Computed values

Crystal	Symmetry	Functional	Mean atomic volume [A^3/atom]	measured
Rb6OBr2	Fm-3m	r2SCAN+rVV10	42.5	-
trirutile-type MnSb$_{2}$O$_{6}$	-	r2SCAN+rVV10	11.6	MnSb2O6 (P321): volume = 11.75 Å³/atom (diffraction)